Calculated properties

r2SCAN+rVV10 predicts that Cu(C4H4N2)(NO3)2·2H2O in C2/c, monoclinic has a net magnetic moment μ of 0.00 μ_B/atom.
DFT-HSE06 predicts that K4Sr(CN2)3 in Im-3m has a theoretical band-gap energy of 4.79 eV.
DFT-r2SCAN predicts that the (11-20) face of Th2TiAl3 in R-3m, rhombohedral has an electron work function of 3.93 eV.
r2SCAN+U predicts that YMn7O12 in Im-3, cubic has a bulk modulus B of 204 GPa.
DFT-HSE06 predicts that ZnBeTe2 in P-4m2, tetragonal has a theoretical band-gap energy of 2.53 eV.
DFT-PBEsol predicts that Er3Fe2Si3 in Cmcm has a bulk modulus B of 117 GPa.
DFT-r2SCAN gives orthorhombic silver(II) fluoride a theoretical direct gap Eg^dir of 0.91 eV. Experiment gives AgF2 (Pbca) a band gap of 2.2 eV (alpha-AgF2, ceramic, spectroscopic ellipsometry).
DFT-r2SCAN predicts that BaMg2Si2O7 in C2/c has a theoretical band-gap energy of 5.45 eV.
r2SCAN+U gives CuFeO3 in Pmma an E_form of -0.83 eV per atom.
DFT-r2SCAN gives Mn4Co5Ga in R-3m, rhombohedral a bulk modulus B of 179 GPa.
DFT-HSE06 predicts that cobalt niobate in P42/mnm, tetragonal has a theoretical direct gap Eg^dir of 3.10 eV.
DFT-HSE06 predicts that Ba5OS4 in I4 has a theoretical direct gap Eg^dir of 3.34 eV.